Calculated properties

## Zr$_{2}$N (P4$_{2}$/mnm)
rev-vdW-DF2 results
volume: 16 Å³ per atom

## SrAg2PbCl6 (R-3), at 3 GPa
PET-OMat-S (machine-learned potential) results
volume: 27 Å³ per atom

## NaIn$_{2}$I$_{3}$ (Immm)
PET-MAD-S 1.6 (machine-learned potential) results
volume: 39 Å³ per atom

## L21 TiCu$_{2}$Al, biaxially strained by +2% in the (110) plane
hybrid DFT (HSE06) results
volume: 14 Å³ per atom
experimental value: unstrained TiCu2Al (Fm-3m): volume = 13.66 Å³/atom (diffraction)